Computed values

formula	symmetry	theory	remark	shear modulus (isotropic average) [GPa]	polycrystalline Young's modulus E [GPa]	isotropic Poisson's ratio	stiffness matrix element C11 [GPa]	stiffness matrix element C12 [GPa]	stiffness matrix element C13 [GPa]	experiment
monoclinic NaCrSi$_2$O$_6$	C2/c, #15	B3LYP	-	79.2	197	0.246	215	89.2	57.2	-
chalcopyrite ZnGeP2	I-42d	DFT (PBE)	-	48.9	120	0.230	120	50.7	52.2	-
alpha-Fe$_2$O$_3$	-	MS2	-	131	336	0.278	408	175	178	shear modulus = 91 GPa (hematite, 298 K), Young's modulus = 200 GPa (hematite, approximate), Poisson's ratio = 0.311 (298 K), C11 = 355.9 GPa (single crystal, 298 K, ultrasonic)
monoclinic Ca$_4$LaO(BO$_3$)$_3$	Cm, #8	revPBE+D3	-	38.1	101	0.323	148	62.7	79.2	-
hexagonal Be	P6$_3$/mmc, #194	LAK	-	172	355	0.0335	335	26.2	4.4	shear modulus = 147 GPa (isotropic), Young's modulus = 303 GPa (hcp), Poisson's ratio = 0.05 (293 K), C11 = 299 GPa (single crystal), C12 = 26.7 GPa (hcp, single crystal, 298 K), C13 = 14 GPa (single crystal, 300 K)
PbF2	Fm-3m	MS2	-	23.8	64.7	0.360	113	58.8	58.8	shear modulus = 22.7 GPa (β), Young's modulus = 60.6 GPa (β), Poisson's ratio = 0.333 (fluorite, single crystal, 300 K, Hill average of single-crystal constants, ultrasonic pulse), C11 = 93.4 GPa (CaF2 type, single crystal, 298 K), C12 = 47.2 GPa (fluorite, single crystal)
A15 V$_3$Si	-	rVV10	-	57.4	157	0.367	257	168	168	Young's modulus = 213 GPa (ultrasonic), Poisson's ratio = 0.298, C11 = 233.6 GPa (A15, single crystal, 77 K), C12 = 151 GPa (single crystal, 77 K, ultrasonic)
tetragonal ZrSiS	P4/nmm, #129	DFT-LDA	-	102	248	0.222	284	87.8	86.2	-
A15 V3Ge	Pm-3n	DFT (PBEsol)	-	48.1	134	0.389	252	176	176	C11 = 296.6 GPa (single crystal, 300 K, ultrasonic pulse technique), C12 = 104.2 GPa (single crystal, 300 K, ultrasonic pulse technique)
orthorhombic Tl$_2$SeO$_4$	Pnma, #62	DFT-LDA	it relaxed far from the starting structure	9.76	27.0	0.384	45.7	27.0	35.8	-
CaSnO3	Pnma	r2SCAN+D3	-	90.4	230	0.274	310	105	125	shear modulus = 89.3 GPa (powder, ultrasonic interferometry)
sphalerite ZnSe	-	DFT (r2SCAN)	-	30.5	79.2	0.299	90.6	53.2	53.2	shear modulus = 29.1 GPa, Young's modulus = 70.3 GPa (polycrystal, CVD), Poisson's ratio = 0.28 (polycrystal, CVD), C11 = 82.6 GPa (cubic), C12 = 48.81 GPa (cubic, single crystal, 298 K, constant E)
rock-salt ZrC	-	r2SCAN+rVV10	-	174	418	0.202	484	109	109	shear modulus = 163.5 GPa (isotropic average), Young's modulus = 388 GPa (cubic, NaCl-type), Poisson's ratio = 0.19 (298 K), C11 = 470 GPa (rock salt (B1)), C12 = 100 GPa (rock salt (B1))
B2 TmZn	-	vdW-DF-cx	-	36.5	93.6	0.283	101	57.1	57.1	shear modulus = 38.1 GPa (single crystal, 300 K, Hill average of measured single-crystal elastic constants), Young's modulus = 97 GPa (single crystal, 300 K, Hill average of measured single-crystal elastic constants), Poisson's ratio = 0.27 (single crystal, 300 K, Hill average of measured single-crystal elastic constants), C11 = 103 GPa (300 K), C12 = 55.23 GPa (300 K)
cubic YbP	Fm$\bar{3}$m, #225	r2SCAN+D4	-	39.8	102	0.282	187	23.6	23.6	C11 = 270.3 GPa (NaCl structure, single crystal, Brillouin scattering), C12 = 150.4 GPa (NaCl structure, single crystal, Brillouin scattering)
cubic Laves phase LaAl$_2$	-	MS2	-	48.3	118	0.226	150	33.0	33.0	C11 = 144 GPa
gadolinium orthoferrite (GdFeO3)	-	BLYP	-	63.7	168	0.317	233	127	109	-
Cr3C2	Pnma	HSEsol	-	183	435	0.190	360	138	130	shear modulus = 182 GPa (polycrystal, ultrasonic interferometry), Young's modulus = 400 GPa (orthorhombic, approximate value), Poisson's ratio = 0.28
hexagonal SrIn$_2$As$_2$	P6$_3$/mmc, #194	DFT (PBE)	-	28.0	69.1	0.232	81.9	22.5	24.2	-
cubic PrFe$_4$P$_{12}$	Im$\bar{3}$, #204	PBE+D3	-	126	304	0.204	352	80.6	80.6	-
ε-FeSi	P2$_1$3, #198	vdW-DF-cx	-	150	369	0.233	408	142	142	shear modulus = 116.5 GPa (ultrasonic interferometry with synchrotron X-rays), Young's modulus = 310 GPa, C11 = 316.7 GPa (single crystal, 300 K), C12 = 105.8 GPa (single crystal, 6.5 K, ultrasonic pulse-echo)
hcp Cd	-	DFT (PBEsol)	-	22.6	59.9	0.327	116	51.6	44.0	shear modulus = 24.12 GPa, Young's modulus = 55 GPa (close-packed hexagonal), Poisson's ratio = 0.3 (hexagonal, polycrystal), C11 = 121.2 GPa (single crystal), C12 = 39.7 GPa (single crystal, 298 K, adiabatic), C13 = 38.3 GPa (hcp, single crystal, 298 K)
chalcopyrite ZnGeAs2	I-42d	vdW-DF-cx	-	39.1	98.0	0.254	101	48.1	49.1	-
alpha-AgGaO2	R-3m	vdW-DF3-opt2	-	47.6	129	0.354	236	85.4	75.8	-